First-principles data

Ta₂Co₁₂P₇ (P6̄) by DFT (PBEsol) → volume 10.9 Å³/atom
Pb2STe (R-3m) by PBE0 → computed smallest direct gap 1.495 eV
W₂MoS₃Se₃, free-standing 2D crystal, uniaxial strain of -1.2% in the sheet plane, transverse to the shortest primitive vector by PET-MAD-S 1.6 (machine-learned potential) → energy relative to the unstrained cell 1.679 meV/atom, uniaxial stress, positive in tension -1.471 N/m
MoSSe (P6̄m2), uniaxial strain ∥ [112̄0]: -1% by GFN1-xTB (tight binding) → volume 18.9 Å³/atom
MgSnO3 (C2/m) by SevenNet-0 (machine-learned potential) → volume 12.8 Å³/atom
Cu₂PbO₂ (C2/c), -2.25% equibiaxial strain in (001) by DFT (PBE) → longest distance from Cu to its first shell of neighbours 1.876 Å, strain normal to the (001) plane 2.159 %
GaIn₂N₃ (Cmcm) by HSE06 hybrid DFT → computed band gap 1.25 eV
alpha-LiIO₃, +2% (0001) biaxial strain, out-of-plane dimension fixed by DFT (PBE) → static permittivity 8.2; vs experiment: unstrained LiIO3 (P63): static permittivity = 6.6 (for longitudinal-wave transducer element)
BiTeCl (P6₃mc) by GW (G0W0 from PBE) → computed smallest direct gap 1.766 eV; vs experiment: band gap = 0.7 eV (polar hexagonal layered, optical spectroscopy)
Pb₂SrP₂O₈ (R3̄m) by DFT (PBEsol) → mean electron mass 0.60 m_e
BiSb₃Se₃Te₃ (R3m), -2.25% (001) biaxial strain, out-of-plane dimension fixed by r²SCAN+D3(BJ) → energy relative to the unstrained cell 10.74 meV/atom, mean in-plane stress, positive in tension -2.627 GPa
ordered Hf₀.₅Zr₀.₅N (R3m) by PET-MAD-S 1.6 (machine-learned potential) (remark: without LO-TO splitting) → top optical phonon 525 cm-1
ordered GaTe₀.₂₅Se₀.₅S₀.₂₅ (R3m) by PET-OMat-S+D3(BJ) (machine-learned potential) → shear modulus (Hill average) 18.66 GPa, Young's modulus (Hill average) 46.40 GPa, elastic constant C11 84.98 GPa, elastic constant C12 22.63 GPa, elastic constant C13 11.08 GPa, elastic constant C33 37.28 GPa
InGaAlP₃ (P3m1), +2% (101̄0) biaxial strain, out-of-plane dimension fixed by HSE06@PBE → computed smallest direct gap 1.772 eV
KNiAs₃O₉ (P6̄c2) by PBE+U → volume 15.7 Å³/atom
Mo₅TiN₆ (P3̄m1), lattice parameters set to Hf₅TiN₆ values by DFT (PBE) → density of states within about 0.4 eV of the Fermi level 0.797 states/eV per atom
Ta₂O₅ (Cmmm), -0.5% equibiaxial strain in (010) by HSE06@PBE → computed band gap 4.05 eV; vs experiment: Ta2O5 (phase not stated): band gap = 4.0 eV (n-type)
ordered Hf₀.₇₅Zr₀.₂₅O₂ (Amm2) by DFT (PBEsol) → longest distance from Zr to its first shell of neighbours 2.074 Å
Ga₆P₅As (P4̄m2), [100] axis strained by +1%, remaining dimensions unchanged by PET-MAD-S 1.6 (machine-learned potential) → energy relative to the unstrained cell 0.918 meV/atom, uniaxial stress, positive in tension 1.425 GPa
mawbyite (H₂PbFe₂As₂O₁₀), -3% equibiaxial strain in (100) by PET-OMat-S (machine-learned potential) → energy relative to the unstrained cell 12.29 meV/atom, mean in-plane stress, positive in tension -5.728 GPa
ordered Ga₀.₂₅Al₀.₇₅N (P4̄m2), under 20 GPa pressure by DFT (PBEsol) → lowest optical phonon at the zone centre (negative if imaginary) 183.9 cm⁻¹, mean electronic relative permittivity 4.712, long-wavelength refractive index (mean over directions) 2.171, birefringence (extraordinary less ordinary index) 0.002
Ta2NbCN2 (Pm) by r2SCAN meta-GGA → density of states within about 0.2 eV of the Fermi level 0.210 states/eV per atom
ordered W₀.₅Mo₀.₅ (Cmmm), -1% equibiaxial strain in (010) by EAM (force field) → lowest optical phonon at the zone centre (negative if imaginary) 158.4 cm⁻¹
ordered Ge₀.₇₅Si₀.₂₅ (P3m1), applied [11̄00]–[0001] shear of +5.4% by optB86b-vdW (remark: without LO-TO splitting) → top optical phonon 386 cm-1
ordered MoS₀.₂₅Se₁.₇₅ (Pm), -1.5% equibiaxial strain in (001) by GFN1-xTB (tight binding) (remark: doubtful: it relaxed to a cell whose proportions differ from the given one's by over 8%) → computed smallest direct gap 1.202 eV
Ga4SbAs3 (P-43m) by DFT (PBE) → mean distance to the nearest neighbour 2.536 Å, lattice constant a 5.885 Å, mean distance from the Ga site to its 4 nearest neighbours 2.549 Å
AuCuSn2 (P-3m1), -3.6% uniaxial strain along [0001] by DFT (PBEsol) → mean transverse strain 1.051 %
GdIr₂Si (Pnma) by PBE+U → net moment 1.75 μB/atom
CrMoCN (R3m) by PET-OMat-S (machine-learned potential) → energy of formation -0.14 eV/atom
Na₂HgI₄ (I4̄), -1% equibiaxial strain in (001) by PET-OMat-S (machine-learned potential) → energy relative to the unstrained cell 0.232 meV/atom, mean in-plane stress, positive in tension -0.082 GPa
orthorhombic RuB₂, uniaxial strain ∥ [100]: -2.4% by DFT (PBEsol) → volume 8.7 Å³/atom; vs experiment: unstrained RuB2 (Pmmn): volume = 8.97 Å³/atom (diffraction)
ScPb2BiO6 (Imm2) by RPBE → hole mass (harmonic mean over directions) 1.007 m_e